Simulation summary

| formula | symmetry | system | measured | functional | remark | cell volume per atom [Å³/atom] |
|---|---|---|---|---|---|---|
| BaCaCdSb2 | Cmc21 | +1% uniaxial strain along [100] | - | HSE06 | - | 33.6 |
| Cs4BeAs2 | R-3m | - | - | SevenNet-0 (machine-learned potential) | - | 43.8 |
| hexagonal WTiS4 | No. 187 | - | - | rev-vdW-DF2 | - | 18.4 |
| hexagonal SiO2 | No. 182 | -0.8% uniaxial deformation along [0001] | unstrained SiO2 (P3221): volume 12.54 Å³/atom (diffraction) | r2SCAN+D4 | - | 15.6 |
| Ga2AlB2N5 | R3m | - | - | TM | - | 9.0 |
| rhombohedral KRuBi2O6 | No. 146 | biaxial ε_∥ = -2.4%, (0001) plane | - | PBEsol | - | 14.7 |
| orthorhombic AlGaNAs | No. 25 | ordered Pmm2 structure with 22% unlike-atom pairs | - | MS0 | - | 16.1 |
| rhombohedral CsTiS2 | No. 160 | - | - | MACE-MPA-0 (machine-learned potential) | - | 24.1 |
| TaCo4Cu | F-43m | - | - | PBEsol | - | 11.5 |
| monoclinic Ni3Co7 | No. 12 | - | - | r²SCAN | - | 10.7 |
| AlIn3N4 | Amm2 | - | - | PBEsol | - | 14.7 |
| ZrGa2-type TiAl2 | - | biaxial ε_∥ = +2.25%, (100) plane | unstrained TiAl2 (Cmmm): volume 16.09 Å³/atom (diffraction) | PET-OMat-S (machine-learned potential) | - | 16.4 |
| tetragonal Ta4Nb3W | No. 123 | +0.8% uniaxial deformation along [100] | - | r²SCAN | - | 17.8 |
| tetragonal Pd6AgAuZn4 | No. 139 | - | - | PET-OMat-S (machine-learned potential) | - | 15.2 |
| Sn6Ge7Si3 | Pm | - | - | PBEsol | - | 26.4 |
| CdO | Fm-3m | -1.6% biaxial strain in the (001) plane | unstrained CdO (Fm-3m): volume 12.94 Å³/atom (diffraction) | PBEsol | - | 12.8 |
| FePb4 | P4/mcc | - | - | PET-OMat-S (machine-learned potential) | - | 28.1 |
| trigonal RaAs2O6 | No. 162 | +1.6% uniaxial deformation along [1-100] | - | PBEsol | - | 14.2 |
| hexagonal Zr3PtPdNiSi3 | No. 189 | - | - | MACE-MPA-0 (machine-learned potential) | - | 16.3 |
| rhombohedral Fe2Sb3 | No. 167 | biaxial ε_∥ = -0.75%, (0001) plane | - | SevenNet-0 (machine-learned potential) | doubtful: it relaxed to a cell whose proportions differ from the given one's by over 8% | 19.8 |
| TaRh2 | Cmmm | -0.75% biaxial strain in the (100) plane | - | PBEsol | - | 14.7 |
| tetragonal YTi2Co3 | No. 123 | - | - | MACE-MPA-0 (machine-learned potential) | - | 15.0 |
| monoclinic ordered Ba0.5Sr0.5Bi2O6 | No. 12 | biaxial ε_∥ = +1.6%, (001) plane | - | r²SCAN | - | 17.1 |
| trigonal AcMnTeO6 | No. 149 | - | - | BEEF-vdW | doubtful | 14.4 |
| trigonal KAg3CdC6N6 | No. 149 | biaxial ε_∥ = +1.5%, (0001) plane | - | r²SCAN | - | 20.2 |
| monoclinic TeBr3 | No. 8 | - | - | PET-OMAD-S+D3(BJ) (machine-learned potential) | - | 30.3 |
| monoclinic K2PbCd2Te4 | No. 12 | -2% uniaxial deformation along [100] | - | r²SCAN | - | 35.5 |
| monoclinic ordered Ga2.5Al0.5NAs2 | No. 8 | -1.5% uniaxial deformation along [001] | - | r²SCAN | - | 18.2 |
| monoclinic C7H3F2N | No. 11 | at 4 GPa | C7H3F2N (P21/m) at ambient pressure: volume 11.80 Å³/atom (172 K, diffraction) | PET-OMAD-S+D3(BJ) (machine-learned potential) | - | 9.2 |
| MgCdZn2S4 | I-42m | +2.25% biaxial strain in the (001) plane | - | PBEsol | - | 21.6 |
| orthorhombic ordered In0.75Al0.25Sb | No. 38 | - | - | PET-OMat-S (machine-learned potential) | - | 34.9 |
| TiMnSb | P4/nmm | - | - | N12 | - | 16.4 |